DFT results

[r2SCAN meta-GGA] Zn3PAs (Cmme), at 4 GPa: unit-cell edge length a = 7.872 Å, unit-cell parameter b = 8.104 Å, c = 5.678 Å, calculated density = 5.538 g/cm³, mean nearest-neighbour distance = 2.424 Å, shortest P–neighbor distance in the first coordination shell = 2.401 Å
[GGA-PBE] hexagonal Au2Sr (P6/mmm), (0001) biaxial strain, ε = -1%: unit-cell edge length a = 4.752 Å, c = 3.991 Å, calculated density = 10.25 g/cm³, mean nearest-neighbour distance = 2.960 Å, shortest Au–neighbor distance in the first coordination shell = 2.743 Å, d_max from Au to its first coordination shell = 2.743 Å
[GGA-PBE] trigonal Ni3RuSi2 (P-3m1): density of electronic states g(E) within roughly 0.2 eV on either side of the Fermi level = 0.589 states/eV per atom
[PBE+D3] orthorhombic Cu2HgS4Sn (Pmn2_1) (remark: doubtful: it includes the strain energy of another functional's geometry): total energy with respect to the I-42m structure = 6.23 meV/atom
[GGA-PBEsol] WC-type niobium mononitride (P-6m2): volume = 10.7 Å3/atom [experimental value: volume = 10.44 Å³/atom (diffraction)]
[rigid-ion Morse (force field)] akimotoite (magnesium metasilicate) (R-3), uniaxially strained by +1% along [0001]: lowest zone-centre optic mode frequency (negative when imaginary) = 189.1 cm⁻¹
[GGA-PBEsol] tetragonal CdO2Zn (P4/mmm), under 6 GPa pressure: volume change = -3.373 %
[SevenNet-0+D3(BJ) (machine-learned potential)] alpha-BaO8P2Sn, uniaxially strained by +0.8% along [001]: strain energy = 0.283 meV/atom, uniaxial stress (+ tensile, − compressive) = 0.786 GPa